chalcopyrite AgFeSe2 (I-42d); vdW-DF3-opt2 (remark: in its own antiferromagnetic order); magnetic moment: 0.00 Bohr magnetons per atom
hausmannite (Mn3O4); BEEF-vdW; elastic tensor component C33: 120 GPa; elastic tensor component C44: 43.6 GPa; elastic tensor component C66: 24.8 GPa
KEuPSe4 (P21/m); r2SCAN+D4; magnetic moment: 1.00 Bohr magnetons per atom
La5Si3 (I4/mcm); SCAN; mean atomic volume: 28.1 Å^3/atom; vs measured: volume 28.05 Å³/atom (diffraction)
HLiO (P4/nmm); vdW-DF2; unit-cell parameter a: 3.557 Å; length of lattice vector c: 4.470 Å; vs measured: a = 3.55, c = 4.33 Å (PH4I type (B10))
A15 Nb3Ge (Pm-3n); vdW-DF3-opt2; mean atomic volume: 16.9 Å^3/atom; vs measured: volume 17.25 Å³/atom (diffraction)
1T-NiTe2 (P-3m1); rev-vdW-DF2; magnetic moment: 0.00 Bohr magnetons per atom
CaO4W (I4_1/a); revPBE+D3; longitudinal sound velocity: 4.50 km/s; transverse speed of sound: 2.42 km/s; Debye temperature TD: 338 K; vs measured: longitudinal speed of sound 4.616 km/s (tetragonal, 293 K, Hill average of single-crystal elastic constants), transverse speed of sound 2.472 km/s (tetragonal, 293 K, Hill average of single-crystal elastic constants), Debye temperature 355 K
cubic O8W2Zr (P2_13); r²SCAN; E_coh: 6.67 eV atom⁻¹
CsBi4Te6 (C2/m), on the r2SCAN+rVV10 structure; B3LYP (remark: it relaxed far from the starting structure); calculated smallest direct gap: 1.11 eV; vs measured: band gap 0.08 eV (approximate)
CdCs2Ge3Se8 (P2_12_12_1); r2SCAN+D3; mean atomic volume: 31.3 Å^3/atom; vs measured: volume 31.10 Å³/atom (293 K, diffraction)
γ-Ni2O4Si; optB86b-vdW; formation enthalpy: -1.64 eV atom⁻¹; vs measured: formation enthalpy -1390 kJ/mol (powder, 298.15 K)
hexagonal CuSe; r2SCAN+D4; calculated electronic band gap: 0.00 eV
HoO4P (I4_1/amd); HSE06; maximum Gamma-point phonon wavenumber with the LO-TO correction: 1205 cm⁻¹
jeppeite (K2Ti6O13) (C2/m), on the r2SCAN structure; DD-r2SCANH; calculated smallest direct gap: 5.24 eV; vs measured: band gap 3.5 eV (powder)
GdVO4 (I41/amd); RPBE, Reuss's bound, as under hydrostatic pressure; bulk modulus K: 102 GPa; vs measured: bulk modulus 114.6 GPa (powder, ultrasonic measurements)
AsK3S11Ta2 (Cc); r²SCAN; E_coh: 4.15 eV atom⁻¹
CuFeS2 (I-42d), with r2SCAN cell and atomic positions; G0W0@r2SCAN+U; calculated smallest direct gap: 1.32 eV; vs measured: CuFeS2 (I-42d): smallest direct gap 0.76 eV (film, spectroscopic ellipsometry)
Cu2S4SnZn (I-4); GGA-PBEsol; unit-cell parameter a: 5.374 Å; length of lattice vector c: 10.753 Å; vs measured: a = 5.435 Å (tetragonal)
Ag4V2O7 (Pbca); r2SCAN+rVV10; calculated electronic band gap: 1.54 eV
Li2WO3(TeO3) (P21/c); revPBE; formation enthalpy: -1.75 eV atom⁻¹
AsKSe2 (Cc), r2SCAN+rVV10 optimized structure; HISS; calculated electronic band gap: 2.57 eV
tongbaite (C2Cr3); r2SCAN+D4; bulk modulus K: 241 GPa; vs measured: bulk modulus 292 GPa (powder, synchrotron XRD in a diamond anvil cell to 44.5 GPa)
Sc2Al (P63/mmc); GGA-PBEsol; unit-cell parameter a: 4.851 Å; length of lattice vector c: 6.088 Å; vs measured: a = 4.888, c = 6.166 Å (Ni2In type, powder, X-ray diffraction)